DFT results

| Compound | Symmetry | Case | Method | Result | experimental value |
|---|---|---|---|---|---|
| wurtzite CuCl | P63mc | - | PBE0 | calculated band gap Eg 2.50 eV | CuCl (F-43m): band gap = 3.4 eV (direct) |
| hexagonal CdSmPd | P-62m | - | DFT-PBEsol | density 9.190 g/cm^3; mean nearest-neighbour distance 2.891 Å; a-axis lattice constant 7.492 Å; unit-cell parameter c 4.117 Å; average distance from the Sm site to its 11 nearest neighbors 3.218 Å | - |
| Pt3Zn5 | Pmm2 | -0.75% biaxial strain in the (001) plane | MACE-MPA-0 (machine-learned potential) | E_strain 0.925 meV per atom; average in-plane stress (tensile positive) -1.352 GPa | - |
| hexagonal TiMoS2Te2 | P-6m2 | (0001) plane strained biaxially by +1.5% | DFT (LDA) | volume per atom 21.1 Å^3/atom | - |
| trigonal Au3In4Sn2 | P3m1 | - | DFT (LDA) | mean density of states in a window of roughly ±0.2 eV centred on EF 0.358 states/eV per atom | - |
| MnMoN2 | P-6m2 | - | DFT-r2SCAN | volume per atom 10.2 Å^3/atom | - |
| As2Te3 | C2/m | - | PET-OMAD-S+D3(BJ) (machine-learned potential) | volume per atom 25.7 Å^3/atom | volume = 28.25 Å³/atom (diffraction) |
| Cd6SeSTe4 | P3 | -1.2% uniaxial strain along [1-100] | DFT (LDA) | volume per atom 30.3 Å^3/atom | - |